According to DFT (r2SCAN), V$_5$P$_3$ (space group P6$_3$/mcm, no. 193) has a mean density of states in a window of roughly ±0.4 eV centred on E$_F$ of 0.823 states/eV per atom.
According to DFT (PBEsol), thallium substituting for indium in BiIn$_2$Mg (space group P4/mmm, no. 123) (sublattice concentration 1/16) has a mean density of states in a window of roughly ±0.4 eV centred on E$_F$ of 0.426 states/eV per atom.
At the DFT (LDA) level, AgNiS$_4$ (space group P2/c, no. 13) shows a mean density of states in a window of roughly ±0.4 eV centred on E$_F$ of 0.572 states/eV per atom.
According to DFT (LDA), Ba$_2$Te$_2$SeS$_3$ (space group Amm2, no. 38) has a mean density of states in a window of roughly ±0.4 eV centred on E$_F$ of 0.249 states/eV per atom.
At the DFT (PBEsol) level, Al$_6$NbTi (space group P4/mmm, no. 123) shows a mean density of states in a window of roughly ±0.4 eV centred on E$_F$ of 0.583 states/eV per atom and a TiAl$_3$–NbAl$_3$ mixing energy (Pm-3m endmembers as reference) of -0.235 meV atom⁻¹.
According to HISS, cobalt substituting for platinum (next to 4 Cu and 8 Pt) in CuPt$_6$Sb (space group P4/mmm, no. 123) (sublattice concentration 1/24) has a mean density of states in a window of roughly ±0.4 eV centred on E$_F$ of 0.385 states/eV per atom, a DOS spin polarization near E$_F$ of 2.43 % and a largest single-site spin moment (m$_{max}$) of 2.589 μ_B.
At the vdW-DF2 level, the neutral lanthanum vacancy in La$_3$MgO (space group Pm-3m, no. 221) (40-atom host supercell) shows a mean density of states in a window of roughly ±0.4 eV centred on E$_F$ of 0.971 states/eV per atom.
At the DFT (r2SCAN) level, a neutral Sr-on-Pt antisite (5-fold site) in Sr2RuPt3Ge4 (space group P-4m2) (30-atom cell) shows a mean density of states in a window of roughly ±0.4 eV centred on E$_F$ of 0.375 states/eV per atom.
At the r2SCAN+rVV10 level, zinc substituting for silicon (site 1 of 3) in Ni$_2$Co$_3$Si$_{10}$ (space group I4/mmm, no. 139) (with 10% zinc) shows a mean density of states in a window of roughly ±0.4 eV centred on E$_F$ of 0.329 states/eV per atom.
According to hybrid DFT (HSE06), the neutral sulfur vacancy (site 2 of 4) in Ga$_3$In$_3$S$_8$ (space group Imm2, no. 44) (28-atom host supercell) has a mean density of states in a window of roughly ±0.4 eV centred on E$_F$ of 0.162 states/eV per atom.
According to r2SCAN+SOC, Sc5Ga2Te (space group Fmmm) has a mean density of states in a window of roughly ±0.4 eV centred on E$_F$ of 1.091 states/eV per atom.
According to DFT (r2SCAN), rhodium substituting for cobalt in AlCo$_2$YC (space group Cmcm, no. 63) (sublattice concentration 1/12) has a mean density of states in a window of roughly ±0.4 eV centred on E$_F$ of 0.554 states/eV per atom.
At the DFT (PBEsol) level, TiTaSb (space group I4/mmm) shows a mean density of states in a window of roughly ±0.4 eV centred on E$_F$ of 0.647 states/eV per atom.
According to BEEF-vdW, Sc$_5$Sb$_4$Se (space group I4/m, no. 87) has a mean density of states in a window of roughly ±0.4 eV centred on E$_F$ of 0.360 states/eV per atom.
According to hybrid DFT (HSE06), D019 Fe3Ge (space group P63/mmc) has a mean density of states in a window of roughly ±0.4 eV centred on E$_F$ of 0.352 states/eV per atom, a DOS spin polarization near E$_F$ of -26.61 % and a largest single-site spin moment (m$_{max}$) of 2.854 μ_B. In the lab, it shows an ordered moment of 2 μB (hexagonal kagome, Mn3Sn type, for Fe).
According to DFT (PBEsol), sulfur substituting for oxygen (2-fold site) in Cu$_2$IrO$_5$ (space group C2/c, no. 15) (sublattice concentration 1/30) has a mean density of states in a window of roughly ±0.4 eV centred on E$_F$ of 0.683 states/eV per atom.
At the EV93 level, the neutral platinum vacancy (site 1 of 5) in Pt$_{14}$MoNb (space group P4/mmm, no. 123) (32-atom host supercell) shows a mean density of states in a window of roughly ±0.4 eV centred on E$_F$ of 0.970 states/eV per atom.
According to DFT (LDA), BiIrBa$_2$O$_6$ (space group P-1, no. 2) has a mean density of states in a window of roughly ±0.4 eV centred on E$_F$ of 0.499 states/eV per atom, a DOS spin polarization near E$_F$ of -26.53 % and a largest single-site spin moment (m$_{max}$) of 0.969 μ_B.
At the DFT (r2SCAN) level, nickel substituting for gold in Au$_2$YMg (space group Fm-3m, no. 225) (sublattice concentration 1/16) shows a mean density of states in a window of roughly ±0.4 eV centred on E$_F$ of 0.513 states/eV per atom.
According to hybrid DFT (HSE06), TaRu2Rh (space group P4/mmm) has a mean density of states in a window of roughly ±0.4 eV centred on E$_F$ of 0.745 states/eV per atom.
At the r2SCAN+rVV10 level, the neutral niobium vacancy (site 2 of 2) in MoWNb$_2$Se$_8$ (space group P3m1, no. 156) (36-atom host supercell) shows a mean density of states in a window of roughly ±0.4 eV centred on E$_F$ of 0.354 states/eV per atom.
At the BEEF-vdW level, molybdenum substituting for copper in orthorhombic CuSrO$_2$ (sublattice concentration 1/8) shows a mean density of states in a window of roughly ±0.4 eV centred on E$_F$ of 0.223 states/eV per atom and a largest single-site spin moment (m$_{max}$) of 0.000 μ_B.
According to DFT (r2SCAN), Al$_4$NiCo$_3$ (space group P4/mmm, no. 123) has a mean density of states in a window of roughly ±0.4 eV centred on E$_F$ of 0.362 states/eV per atom, a DOS spin polarization near E$_F$ of 20.33 % and a largest single-site spin moment (m$_{max}$) of 0.566 μ_B.
According to BLYP, full-Heusler Co$_2$FeGe has a mean density of states in a window of roughly ±0.4 eV centred on E$_F$ of 1.176 states/eV per atom and a largest single-site spin moment (m$_{max}$) of 2.760 μ_B.
At the DFT (r2SCAN) level, magnesium substituting for zinc in ZnSc$_3$N$_2$ (space group P6$_3$/mmc, no. 194) (sublattice concentration 1/8) shows a mean density of states in a window of roughly ±0.4 eV centred on E$_F$ of 0.473 states/eV per atom.
According to DFT (LDA), the neutral oxygen vacancy (3-fold site) in Fe$_3$Sr$_2$O$_3$S$_2$ (space group Pbam, no. 55) (40-atom host supercell) has a mean density of states in a window of roughly ±0.4 eV centred on E$_F$ of 0.609 states/eV per atom, a DOS spin polarization near E$_F$ of -47.82 %, a net μ$_{spin}$ per cell of 41.13 μ_B and a largest single-site spin moment (m$_{max}$) of 3.145 μ_B.
At the DFT (r2SCAN) level, a neutral nickel interstitial in Al$_2$CuNi$_3$Hf$_2$ (space group P3m1, no. 156) (32-atom host supercell) shows a mean density of states in a window of roughly ±0.4 eV centred on E$_F$ of 0.505 states/eV per atom.
At the DFT (PBEsol) level, Ba2Sr6Au (space group Fm-3m) shows a mean density of states in a window of roughly ±0.4 eV centred on E$_F$ of 1.250 states/eV per atom.
At the DFT (PBEsol) level, palladium substituting for silver in Zn$_2$AgSc (space group F-43m, no. 216) (sublattice concentration 1/8) shows a mean density of states in a window of roughly ±0.4 eV centred on E$_F$ of 0.437 states/eV per atom.
At the hybrid DFT (HSE06) level, neutral hydrogen in an interstitial position in In$_3$Au$_5$ (space group Cmcm, no. 63) (32-atom host supercell) shows a mean density of states in a window of roughly ±0.4 eV centred on E$_F$ of 0.280 states/eV per atom.
According to DFT (r2SCAN), lithium substituting for copper in ZnNiCu$_2$Te$_4$ (space group I-42m, no. 121) (sublattice concentration 1/8) has a mean density of states in a window of roughly ±0.4 eV centred on E$_F$ of 0.696 states/eV per atom.
According to hybrid DFT (HSE06), zinc substituting for zirconium in AlB2-type ZrB$_2$ (sublattice concentration 1/8) has a mean density of states in a window of roughly ±0.4 eV centred on E$_F$ of 0.109 states/eV per atom.